DFT results

Sc2S3 (space group C2/c), neutral point defect V_Sc (site 2 of 2), cell size N_atoms = 30; MS2 (remark: doubtful: the moment doesn't fit the electron count, so bands are partly filled on this k-mesh); net spin moment of the cell: 2.843 μB; largest spin moment on one atom: 0.365 μB
Mg5ZnGa6 (space group Immm); N12; density of states within about 0.4 eV of the Fermi level: 0.353 states/eV per atom
Pd2In3 (space group P-3m1), point defect Mn_Pd, 1 out of 12; HSE06 hybrid DFT (remark: doubtful); density of states within about 0.4 eV of the Fermi level: 0.259 states/eV per atom; spin polarisation near the Fermi level: 0.95 %
CdHgSeTe (space group P3m1), point defect Cl_Se (site 1 of 3), 1 out of 9; WC (remark: doubtful: it includes the strain energy of another functional's geometry); substitution energy: 0.2 eV
CaTi2O4 (space group Cmcm); HISS; volume: 11 Å³ per atom; vs experiment: volume = 10.87 Å³/atom (diffraction)
Y2Al3Si2 (space group C2/m), Zr substituting for Y, 1 in 8; HISS; density of states within about 0.4 eV of the Fermi level: 0.217 states/eV per atom
Hf3Zr2N4 (space group C2/m), point defect C_N (next to 5 Hf and 1 Zr), dopant: C, 12.5%; DFT (PBEsol); density of states within about 0.4 eV of the Fermi level: 0.377 states/eV per atom
WZrSe3Te (space group P-3m1); DFT-LDA; density of states within about 0.4 eV of the Fermi level: 0.266 states/eV per atom
Ta8Ru (space group I4/mmm), (110) surface, 20.7 Å thick; DFT (PBEsol); surface energy: 2.8 J/m²
FePd3Cu (space group Cmcm), (100) surface, 5.8 Å thick; DFT (PBEsol); density of states within about 0.2 eV of the Fermi level: 0.802 states/eV per atom; spin polarisation near the Fermi level: -64.33 %; largest spin moment on one atom: 3.373 μB
Co (space group Fm-3m); DFT (PBEsol); lattice constant a: 3.467 Å; density: 9.394 g/cm³; mean distance to the nearest neighbour: 2.451 Å; mean distance from Co to its 12 nearest neighbours: 2.451 Å; vs experiment: a = 3.552 Å (α, fcc, phase stable above 400 C), density = 8.8 g/cm³ (fcc, 298 K)
L12 CrPt3 (space group Pm-3m), (311) surface, 5.8 Å film; r2SCAN meta-GGA; work function: 5.0 eV
Ir3Co2 (space group R-3m), (10-11) surface, 4.6 Å thick; r2SCAN meta-GGA (remark: doubtful); density of states within about 0.2 eV of the Fermi level: 1.134 states/eV per atom
B6C (space group R-3m), point defect Ga_C, 1 out of 8; r2SCAN meta-GGA; lattice constant a: 5.549 Å; lattice constant c: 12.28 Å; mean distance from the doped site to its 3 nearest neighbours: 2.077 Å; change in volume per atom: 0.836 %
Ga7As2Sb5 (space group I-4m2), neutral point defect V_Sb (site 2 of 3), 28-atom cell, chemical potentials of the pure elements; r²SCAN+rVV10; formation energy: 3.2 eV
Zn6S5Se (space group Pm), neutral S vacancy (site 4 of 5), 24-atom cell, from the pure elements; MACE-MPA-0 (machine-learned potential); formation energy: 3.8 eV
La6CO5 (space group C2/m), neutral point defect V_O (site 1 of 3), cell size N_atoms = 36; HSE12s; density of states within about 0.4 eV of the Fermi level: 0.321 states/eV per atom
CsCrVCl6 (space group P312); DFT (PBEsol); calculated band gap: 0.4 eV
Ti2Ga3 (space group P4/m), (110) surface, 17.6 Å thick; r²SCAN+SOC; work function: 3.7 eV
Ti2NiZn5 (space group I4/mmm), (100) surface, 5.7 Å thick; HSE06 hybrid DFT; work function: 4.2 eV
TiMnS4 (space group P2/m); PBEsol+SOC; density of states within about 0.2 eV of the Fermi level: 0.223 states/eV per atom; largest spin moment on one atom: 2.757 μB; largest orbital moment on one atom, in size: 0.003 μB
GdNbO4 (space group C2/c), point defect F_O (3-fold site), 1 out of 16; r2SCAN meta-GGA (remark: doubtful: it includes the strain energy of another functional's geometry); substitution energy: 0.5 eV
TiMoMn4 (space group F-43m), point defect Nb_Ti, 1 out of 4; r2SCAN meta-GGA; substitution energy: 0.3 eV
Ag6Al (space group C2/m), (001) surface, 18.8 Å thick; vdW-DF2 (remark: doubtful: it includes the strain energy of another functional's geometry); surface energy: 0.8 J/m²